Task: estimate the DFT-PBEsol result for hexagonal diamond silicon (+0.8% [11-20] uniaxial strain).
Answer: c-axis length 6.319 Å, density 2.315 g/cm^3, ⟨dNN⟩ 2.349 Å, shortest Si–neighbor distance in the first coordination shell 2.349 Å, first-shell Si bond distance (max.) 2.367 Å and average lateral strain -0.159 %
Experimentally, unstrained Si (cubic, Fd-3m) has a density of 2.33 g/cm³ (298 K). Experimentally, unstrained Si (δ, hP4, P63/mmc) has a = 3.8, c = 6.28 Å (metastable, decompressed from β-Si).

Q: What does DFT-r2SCAN give for cristobalite-type boron phosphate (ε_biax = +2% in the (100) plane)?
A: The c-axis length is 6.795 Å, the density is 2.675 g/cm^3, the ⟨dNN⟩ is 1.478 Å and the lattice strain perpendicular to the (100) planes is -0.072 %.
As measured, BPO4 (tetragonal, I-4) has a density of 2.807 g/cm³ (X-ray density, hydrothermally grown). As measured, unstrained BPO4 (tetragonal, I-4) has a = 4.342, c = 6.645 Å.

Q: What does DFT-PBEsol give for tetragonal lead titanate (at 20 GPa) (remark: doubtful)?
A: The c-axis length is 3.822 Å.
Measurements on PbTiO3 (P4mm) at ambient pressure find a = 3.899, c = 4.167 Å (158 K, diffraction).

Q: What does DFT-PBEsol give for AlB2-type zirconium diboride (ε_biax = +0.5% in the (10-10) plane)?
A: The c-axis length is 3.524 Å, the density is 6.147 g/cm^3, the ⟨dNN⟩ is 2.056 Å, the shortest B–neighbor distance in the first coordination shell is 1.818 Å, the first-shell B bond distance (max.) is 1.828 Å and the lattice strain perpendicular to the (10-10) planes is -0.160 %.
In the lab, unstrained ZrB2 (hexagonal, P6/mmm) shows a = 3.2, c = 3.5 Å and a density of 6.12 g/cm³.

Q: What does DFT-PBEsol give for ScAlN2 [P-4m2] (+1.5% biaxial strain in the (100) plane)?
A: The c-axis length is 4.718 Å, the density is 3.305 g/cm^3, the ⟨dNN⟩ is 1.977 Å, the shortest Al–neighbor distance in the first coordination shell is 1.935 Å, the first-shell Al bond distance (max.) is 1.958 Å and the lattice strain perpendicular to the (100) planes is -0.981 %.

Task: estimate the DFT-PBEsol result for rhombohedral Zr2CN [R3m] (remark: doubtful).
Answer: c-axis length 17.19 Å

Q: What does DFT-PBEsol give for chalcopyrite-type LiPN2 (+1% [100] uniaxial strain)?
A: The c-axis length is 7.206 Å, the density is 2.929 g/cm^3, the ⟨dNN⟩ is 1.756 Å, the shortest Li–neighbor distance in the first coordination shell is 2.093 Å, the first-shell Li bond distance (max.) is 2.093 Å and the average lateral strain is -0.237 %.
When unstrained LiPN2 (I-42d) is measured, a = 4.575, c = 7.118 Å.

Task: estimate the DFT-PBEsol result for trigonal ordered In0.5Al0.5N [P3m1] (ε_biax = -1.2% in the (10-10) plane).
Answer: c-axis length 5.389 Å, density 5.539 g/cm^3, ⟨dNN⟩ 1.943 Å, shortest N–neighbor distance in the first coordination shell 1.856 Å, first-shell N bond distance (max.) 2.162 Å and lattice strain perpendicular to the (10-10) planes 0.962 %

Q: What does DFT-r2SCAN give for L10 PtCd (remark: doubtful)?
A: The c-axis length is 3.863 Å.

Task: estimate the DFT-PBEsol result for MgZnO2 [R-3m] (+0.8% uniaxial strain along [1-100]).
Answer: c-axis length 14.59 Å, density 5.280 g/cm^3, ⟨dNN⟩ 2.109 Å, shortest O–neighbor distance in the first coordination shell 2.101 Å, first-shell O bond distance (max.) 2.156 Å and average lateral strain -0.209 %

Task: estimate the DFT-PBEsol result for Be [P63/mmc] (+0.75% biaxial strain in the (10-10) plane).
Answer: c-axis length 3.591 Å, density 1.886 g/cm^3, ⟨dNN⟩ 2.219 Å, shortest Be–neighbor distance in the first coordination shell 2.219 Å, first-shell Be bond distance (max.) 2.270 Å and lattice strain perpendicular to the (10-10) planes -0.169 %
As measured, unstrained Be (α, P63/mmc) has a density of 1.85 g/cm³. As measured, unstrained Be (α, hcp (A3), P63/mmc) has a = 2.29, c = 3.61 Å.